According to r2SCAN, RuRh3 (Cmmm) has an energy of formation of 0.03 eV per atom.
At the LDA level, YZnAs (P-6m2) shows an energy of formation of -0.81 eV per atom.
At the SOGGA level, LaCuAl3 (I4mm) shows a volume of 19.1 Å³ per atom.
At the r2SCAN+D3(BJ) level, Mg3InAlS6 (R3m) shows an energy of formation of -1.30 eV per atom.
According to HSEsol, MgRhN (P4/mmm) has a density of states within about 0.4 eV of the Fermi level of 0.385 states/eV per atom and a highest zone-centre vibration of the computed cell of 816.7 cm⁻¹.
At the HSE06+D3(BJ) level, HfSnPtSe6 (R3) (remark: without LO-TO splitting) shows a top optical phonon of 242 cm⁻¹.
According to HSE06, SrMgPtGe2 (I-4m2) has a volume of 20.5 Å³ per atom.
At the PBEsol level, ZrNi5 (Cmmm) ([010] axis strained by +1.6%, remaining dimensions unchanged) shows a calculated band gap of 0.00 eV. As measured, unstrained ZrNi5 (AuBe5 type, F-43m) has a band gap of 0 eV (a metal, no gap).
According to PBEsol+D3(BJ), K2LiF3 (C2/c) (remark: doubtful) has a hole mass (harmonic mean over directions) of 2.362 m_e.
According to rVV10, SnBr2 (C2/m) has a volume of 32.1 Å³ per atom.
At the PET-OMat-S (machine-learned potential) level, HfNbTa2C4 (P2/m) shows a shear modulus (Hill average) of 182.8 GPa, a Young's modulus (Hill average) of 451.6 GPa, a Poisson's ratio (Hill average) of 0.235, a longitudinal speed of sound in a polycrystal of 6.569 km/s, a transverse speed of sound in a polycrystal of 3.866 km/s and an elastic Debye temperature of 564.1 K.
At the HSE06 level, AgCuPS4 (I-4) ((001) biaxial strain, ε = -4.5%) shows a volume of 21.5 Å³ per atom.
At the SevenNet-0 (machine-learned potential) level, TiNbCr4 (F-43m) shows an energy of formation of -0.19 eV per atom.
According to PET-OMAD-S (machine-learned potential), Ag5Sn (P-62m) has an elastic constant C44 of 23.53 GPa, a Poisson's ratio (Hill average) of 0.407, a longitudinal speed of sound in a polycrystal of 3.531 km/s, a transverse speed of sound in a polycrystal of 1.395 km/s and an elastic Debye temperature of 181.2 K.
According to HSE06, RhPt4Al5 (P4/m) (remark: doubtful: it includes the strain energy of another functional's geometry) has an energy of formation of -1.14 eV per atom.
At the SevenNet-l3i5+D3(BJ) (machine-learned potential) level, Mg2Al2Se5 (P-3m1) shows a volume of 22.9 Å³ per atom.
At the LDA (VWN) level, NiCu2In4 (R-3m) ((0001) biaxial strain, ε = +3%) shows a density of states within about 0.2 eV of the Fermi level of 0.440 states/eV per atom.
At the DSH level, Ruddlesden-Popper Sr2TiO4 (+0.75% shear, axes [001] and [110]) shows a calculated band gap of 4.69 eV. Experimentally, unstrained Sr2TiO4 (I4/mmm) has a band gap of 3.5 eV (powder, UV-Vis against BaSO4).
According to HISS+SOC, BaAgZnAs2 (I-4m2) (keeping the BaCuZnAs2 lattice) has a calculated band gap of 0.00 eV.
According to PBEsol, Hf3Fe2CoPt6 (C2/m) (remark: doubtful: it relaxed to a cell whose proportions differ from the given one's by over 8%) has an energy of mixing from HfCoPt2 and HfFePt2 in the P4/mmm structure of 6.120 meV/atom, a Poisson's ratio (Hill average) of 0.281, a longitudinal speed of sound in a polycrystal of 4.748 km/s, a transverse speed of sound in a polycrystal of 2.622 km/s and an elastic Debye temperature of 353.6 K.
At the PBEsol level, ordered Mg0.5Zn0.5Se (Pmc21) shows a calculated band gap of 1.81 eV.
According to r2SCAN, Mn3FeNi2Ge2 (Fmmm) has a density of 8.144 g/cm³, a mean distance to the nearest neighbour of 2.572 Å, a lattice constant a of 7.200 Å, a lattice constant b of 7.347 Å, a lattice constant c of 7.452 Å and a mean distance from Mn to its 12 nearest neighbours of 2.593 Å.
According to SevenNet-l3i5 (machine-learned potential), KHgBiF6 (P-6) has an energy of formation of -2.23 eV per atom.
According to mBJ, SbTeCl (C2/m) has a calculated band gap of 0.62 eV.
According to LDA, Ba3Y (P4/mmm) has a volume of 45.7 Å³ per atom.
At the PET-OMAD-S (machine-learned potential) level, ZnInGaS4 (I-4) (remark: without LO-TO splitting) shows a top optical phonon of 353 cm⁻¹.
At the PBEsol level, SrCaY2Au4Zn4 (C2/m) ((001) biaxial strain, ε = +2.4%) (remark: without LO-TO splitting) shows a top optical phonon of 183 cm⁻¹.
According to BLYP, CaInCrF6 (P312) (remark: doubtful: it includes the strain energy of another functional's geometry) has an energy of formation of -3.03 eV per atom.
At the PBEsol level, orthorhombic LaGaO3 (Pnma) (+1.5% shear strain between [001] and [010]) (remark: without LO-TO splitting) shows a top optical phonon of 682 cm⁻¹.
According to AM05, BaCuSn3 (I4mm) has a density of states within about 0.2 eV of the Fermi level of 0.271 states/eV per atom, a shear modulus (Hill average) of 25.85 GPa, a Young's modulus (Hill average) of 66.91 GPa, an elastic constant C11 of 79.61 GPa, an elastic constant C12 of 48.89 GPa and an elastic constant C13 of 35.33 GPa.
According to B1WC, BeZn5SSe5 (Pm) (at 0.5 GPa) has a calculated smallest direct gap of 2.626 eV.
According to LDA, Y2Ti2GeSi (P4mm) has a density of states within about 0.2 eV of the Fermi level of 1.104 states/eV per atom.